Calculated properties

formula	symmetry	theory	result	measured
Sc-Mg-Au compound Sc₃Mg₄Au₄	Immm, no. 71	DFT (r2SCAN)	interband imaginary permittivity ε″ at 3 eV 8.4; interband imaginary permittivity ε″ at 5 eV 6.1	-
Cd₂SnGeAs₄	I4̄2m, no. 121	r²SCAN+rVV10	shear modulus μ 25.7 GPa; Young's modulus (Y) 67.5 GPa; Poisson coefficient 0.31; crystallographic density Dx 5.62 g/cc; bulk modulus −V(∂P/∂V) 60.1 GPa; universal anisotropy index (5G_V/GR + KV/KR − 6) 0.63	-
Na₃YSc₂Te₆ (sodium yttrium scandium telluride)	C2/m, no. 12	r²SCAN+rVV10	mh* along a 0.32 m0; m*h,b 0.32 m0; mh* (⊥ ab plane) 2.9 m0	-
Sc-Ru-Sn compound Sc₄Ru₂Sn₅	P2/m, no. 10	DFT (r2SCAN)	Sc 3d PDOS per atom integrated over occupied states 1.9; scandium 3d band centre (filled states only, Fermi level at zero) -1.97 eV; Ru 4d PDOS per atom integrated over occupied states 7.5; ruthenium 4d band centre (filled states only, Fermi level at zero) -2.05 eV; Sn 5s PDOS per atom integrated over occupied states 1.5; tin 5s band centre (filled states only, Fermi level at zero) -7.45 eV	-
Hf2Ti3Sb2	C2/m	DFT (r2SCAN)	dNN(Ti–Sb) 2.76 angstrom; dNN(Hf–Sb) 2.97 angstrom	-
La₃As₂P	Immm, no. 71	r²SCAN+rVV10	dNN(La–P) 3.04 angstrom; dNN(La–As) 3.07 angstrom	-
Li(H₂SO₄)₃(HSO₄)	P1, no. 1	r²SCAN+rVV10 shifted to the HSE06 gap	refractive index at 46° from [001] at a wavelength of 589 nm 1.54; 589 nm refractive index along an indicatrix axis inclined at 55° to b 1.56; 589 nm refractive index along an indicatrix axis inclined at 36° to b 1.61	-
C₁₅H₉ClO₂	P1̄, no. 2	r²SCAN+rVV10	volume 10 Å³/atom	-
HgSnSe	R3m	r²SCAN+rVV10	mh (∥ ab) 0.99 m0; mh* along c 0.52 m0	-
Sr2CaNpN4	Fmm2	r²SCAN shifted to the HSE06 gap	RI at 589 nm (along a) 2.82; refractive index at 589 nm for light polarized along b 2.63; refractive index at 589 nm for light polarized along c 2.82	-
W₃Te₂Se₂S₂	P3m1, no. 156	r²SCAN+rVV10	slope of Eg versus pressure 4.3 meV/GPa; computed bandgap volume deformation potential αV -0.15 eV; computed dE_g^dir/d ln V -1.48 eV; bulk modulus −V(∂P/∂V) 34.5 GPa	-
nickel sulfate	Cmcm, no. 63	r²SCAN+U	maximum spin moment within an atomic sphere 1.73 μB; total energy of the lowest non-AM ordering minus that of the lowest AM ordering -2.4 meV per magnetic atom	ordered moment = 2.1 μB (orthorhombic, for Ni, 4.2 K)
Cs₂SnGeBr₆	Fm3̄m, no. 225	hybrid DFT (HSE06)	computed band gap 0.8 eV	Cs2SnGeBr6 (alloy, Pm-3m): band gap = 1.9 eV (diffuse reflectance)
Ca-La-Cu-Al compound Ca₂LaCu₂Al₇	R3̄m, no. 166	DFT (r2SCAN)	L* value 82; colour parameter a* -1; CIELAB b* 3; metric chroma C*ab 3	-
RbAl(SeO3)(SeO4)	R-3m	DFT (r2SCAN)	average atomic basin volume of rubidium from Bader analysis 26.7 Å^3; average atomic basin volume of aluminum from Bader analysis 3.3 Å^3; average atomic basin volume of selenium from Bader analysis 11.1 Å^3; average atomic basin volume of oxygen from Bader analysis 15.9 Å^3	-
CrNiSi	P-62m	DFT (r2SCAN)	mean atoms-in-molecules (AIM) charge on Cr 0.83 e; mean atoms-in-molecules (AIM) charge on Ni -0.60 e; mean atoms-in-molecules (AIM) charge on Si -0.23 e	-
Y₄C (yttrium carbide)	P3̄m1, no. 164	DFT (r2SCAN)	Y 4d partial density of states at the Fermi level per eV per Y atom 0.72; C 2p partial density of states at the Fermi level per eV per C atom 0.053	-
Zr₃NiIr₂In₂Al	Amm2, no. 38	DFT (r2SCAN)	EFG tensor eigenvalue Vzz for Ni 3.22 ×10²¹ V/m²; (Vxx − Vyy)/Vzz at the Ni site 0.22; Ni NQCC (absolute value) 12.6 MHz; highest Ni NQR frequency 6.37 MHz; EFG tensor eigenvalue Vzz for In 7.91 ×10²¹ V/m²; (Vxx − Vyy)/Vzz at the In site 0.50	-
La-Pt-Cu compound La₃Pt₂Cu₄	C2/m, no. 12	DFT (r2SCAN)	real relative permittivity (n² − k²) at 633 nm -0.30; imaginary permittivity ε″ at 633 nm 9.7	-
Li3SrP2	C2/m	DFT (r2SCAN)	E_above_hull 11 meV/atom; energy of cohesion 3.18 eV atom⁻¹; crystallographic density Dx 2.58 g/cc	-
HgCoPu2O8	Cmmm	r²SCAN+U	spacing between the uppermost valence band and the next one of like spin 0.16 eV	-
C3H2Cl3N3	P21/c	r²SCAN+rVV10	average atomic basin volume of carbon from Bader analysis 6.2 Å^3; average atomic basin volume of hydrogen from Bader analysis 2.6 Å^3; average atomic basin volume of nitrogen from Bader analysis 17.4 Å^3; average atomic basin volume of chlorine from Bader analysis 27.9 Å^3	-
Pt-Zn-Al compound Pt₂ZnAl₂	P3̄m1, no. 164	DFT (r2SCAN)	real relative permittivity (n² − k²) at 633 nm -1.5; imaginary permittivity ε″ at 633 nm 10	-
SrCu4Ge2	Cmmm	DFT (r2SCAN)	Sr 4d partial density of states at the Fermi level per eV per Sr atom 0.36; Cu 3d partial density of states at the Fermi level per eV per Cu atom 0.11; Ge 4s partial density of states at the Fermi level per eV per Ge atom 0.047; Ge 4p partial density of states at the Fermi level per eV per Ge atom 0.43	-
β-cerium disulfide	-	DFT (r2SCAN)	solar absorptance of an opaque sample 73 %; T_lum (film thickness 10 nm) 65 %; width of the energy range where the principal components of Re ε differ in sign 0.00 eV; average interband contribution to Im(ε) in the 800–2500 nm range 1.0	-
Y₂Co₂Si₂C	C2/m, no. 12	DFT (r2SCAN)	carbon 2p band centre (filled states only, Fermi level at zero) -4.17 eV	-
Tl₂MnUSe₄ (thallium manganese uranium selenide)	P2/m, no. 10	r²SCAN+rVV10	volume 27 Å³/atom	-
NaAgCdSe2	P3m1	r²SCAN+rVV10	mh (∥ ab) 0.57 m0; mh* along c 8.8 m0	-
Sc-Pd-Bi compound ScPd₈Bi₂	C2/m, no. 12	DFT (r2SCAN)	plasma energy ħω_p 3.35 eV; √⟨v_F²⟩ 4.13 ×10⁵ m/s; ρ·λ 20.0 ×10⁻¹⁶ Ω m²; minimum plasma frequency 2.96 eV; ωp,max 3.82 eV; ρλ along the most favorable axis 15.9 ×10⁻¹⁶ Ω m²	-
BaZnSnS4	Fdd2	r²SCAN + SOC	valence-band spin splitting 0.00 meV; conduction-band spin splitting 0.00 meV	-
HgNb₂O₆ (mercury niobium oxide)	C2/m, no. 12	DFT (r2SCAN)	volume 14 Å³/atom	-
ScCo₆Ge₄Si₂	P6/mmm, no. 191	DFT (r2SCAN)	Co NQCC (absolute value) 20.2 MHz; highest Co NQR frequency 4.14 MHz; EFG tensor eigenvalue Vzz for Si -6.62 ×10²¹ V/m²; (Vxx − Vyy)/Vzz at the Si site 0.00	-